First-principles data

MnNiSi [F-43m]; r2SCAN meta-GGA; E_form: -0.3 eV atom⁻¹
CsPt4InSn4 [P-6m2]; r2SCAN+rVV10; E_form: -0.5 eV atom⁻¹
CoSnTe [Pbca]; r2SCAN meta-GGA; E_form: -0.1 eV atom⁻¹
RbCuSc2O4 [P-6m2]; HSE06 hybrid DFT; E_form: -2.6 eV atom⁻¹
AgAl23Sn12Te12 [P1]; HSEsol; E_form: -0.1 eV atom⁻¹
HgHSF [P21/m]; HSE06+D3; E_form: -0.9 eV atom⁻¹
Re2B3 [P-3m1]; r2SCAN meta-GGA; E_form: -0.4 eV atom⁻¹
La4Y26HgN30 [I4/mmm]; r2SCAN meta-GGA; E_form: -1.8 eV atom⁻¹
PbBe2BPO7 [Pc]; r2SCAN meta-GGA; E_form: -2.5 eV atom⁻¹
CsTa12W14Sb4 [P4/mmm]; r2SCAN meta-GGA; E_form: -0.1 eV atom⁻¹
Nb2CSe2 [P-3m1]; r2SCAN+rVV10; E_form: -0.9 eV atom⁻¹
FeWN2 [P63/mmc]; r2SCAN meta-GGA; E_form: -0.3 eV atom⁻¹
NbBe3 [R-3m]; r2SCAN+rVV10; E_form: -0.3 eV atom⁻¹
InNHCl [Pm]; HSE06+D3; E_form: -0.6 eV atom⁻¹
Lu6Os6Ga17 [Fm-3m]; r2SCAN meta-GGA; E_form: -0.5 eV atom⁻¹
Ti4Sb7Se17 [P1]; r2SCAN+D4; E_form: -0.7 eV atom⁻¹
BP (boron phosphide) [P63mc]; HSE06 hybrid DFT; E_form: -0.5 eV atom⁻¹ [observed: BP (phase not stated): formation enthalpy -27.6 kcal/mol (298 K, crystalline, fluorine bomb calorimetry)]
Fe7Rh6 [R-3]; r2SCAN meta-GGA; E_form: -0.2 eV atom⁻¹
Sr3Pt2 [R-3]; r2SCAN meta-GGA; E_form: -0.8 eV atom⁻¹
Mg2TiO4 [P4122]; r2SCAN meta-GGA; E_form: -3.2 eV atom⁻¹ [observed: Mg2TiO4 (alloy, Fd-3m): formation enthalpy -2163 kJ/mol (298 K, quoted from thermochemical tables)]
Ag2CdSnSe2S2 [C2]; r2SCAN+rVV10; E_form: -0.4 eV atom⁻¹
FeIr2 [Immm]; r2SCAN meta-GGA; E_form: 0.0 eV atom⁻¹
Ca23HgSb8(BO3)8 [P1]; r2SCANh; E_form: -2.5 eV atom⁻¹
YBi4 [R-3m]; r2SCAN meta-GGA; E_form: -0.1 eV atom⁻¹